{"compound": "PbGe3SeSTe2", "space_group": "Pm", "method": "HSE06@PBE", "theoretical band gap [eV]": 0.75}
{"compound": "intermetallic Fe2Co2PtNi", "space_group": "P4mm", "system": "(001) biaxial strain, ε = +2.4%", "method": "EAM (force field)", "cell volume per atom [A^3/atom]": 11.6}
{"compound": "Pd3Ag3Sn2", "space_group": "Pmm2", "method": "SevenNet-l3i5 (machine-learned potential)", "lowest zone-center optical phonon frequency (negative if imaginary) [cm^-1]": 47.38}
{"compound": "LuBiAl2O6", "space_group": "P4/mmm", "system": "at 2.5 GPa", "method": "DFT (PBE)", "cell volume per atom [A^3/atom]": 10.3}
{"compound": "tantalum niobium molybdenum phosphide TaNbMo4P6", "space_group": "Cm", "method": "PET-OMAD-S (machine-learned potential)", "formation energy per atom [eV/atom]": -0.85}
{"compound": "NaGe3P3", "space_group": "Pmc21", "method": "DFT (PBE)", "longest P bond length in the first coordination shell [Å]": 2.430}
{"compound": "NaNbO3", "space_group": "R3m", "system": "-0.75% biaxial strain in the (0001) plane", "method": "HSE06 hybrid DFT", "theoretical direct band gap [eV]": 4.803, "lab value": "unstrained NaNbO3 (Pbcm): smallest direct gap 4.45 eV (295 K, spectroscopic ellipsometry)"}
{"compound": "tantalum vanadium oxide Ta3VO10", "space_group": "Pm", "system": "(001) biaxial strain, ε = +1.2%", "method": "PET-OMat-S (machine-learned potential)", "cell volume per atom [A^3/atom]": 13.9}
{"compound": "barium zirconium titanium oxide Ba3ZrTi2O9", "space_group": "P4/mmm", "system": "(100) biaxial strain, ε = -3%", "method": "rigid-ion Morse (force field)", "energy relative to the unstrained structure [meV/atom]": 26.69, "mean in-plane stress σ_∥ (positive = tensile) [GPa]": -11.18}
{"compound": "titanium molybdenum sulfide TiMo2S6", "system": "two-dimensional crystal", "method": "GFN1-xTB (tight binding)", "near-Fermi-level density of states (DOS, window half-width ≈ 0.2 eV) [states/eV per atom]": 0.399}
{"compound": "CsSnClI2", "space_group": "Pmmm", "method": "GW (G₀W₀@PBE)", "theoretical direct band gap [eV]": 2.740}
{"compound": "lanthanum manganese oxide LaMnO3", "space_group": "R-3c", "method": "MACE-MPA-0 (machine-learned potential)", "cell volume per atom [A^3/atom]": 12.5, "lab value": "volume 11.80 Å³/atom (diffraction)"}